Simulation summary

crystal, space group, system, theory, V/N [A^3/atom], experimental value
monoclinic MoCa3O5, "P21, no. 4", -, r2SCAN meta-GGA, 13.9, -
orthorhombic Sn2HgCu2O4, "Pmn21, no. 31", -, r2SCAN+rVV10, 13.5, -
trigonal Ga3Co2, "P-3m1, no. 164", -, r2SCAN meta-GGA, 13.5, -
triclinic ZrNO4, "P-1, no. 2", -, r2SCAN+rVV10, 12.6, -
triclinic MoSc3N5, "P-1, no. 2", -, r2SCAN meta-GGA, 12.1, -
orthorhombic In2Mn3Cr3, "Amm2, no. 38", -, r2SCAN meta-GGA, 16.8, -
CrVO4, Cc, -, r2SCANh, 10.0, CrVO4 (Cmcm): volume 11.38 Å³/atom (diffraction)
triclinic NbBi3O3, "P-1, no. 2", NSP calculation, r2SCAN+rVV10, 22.0, -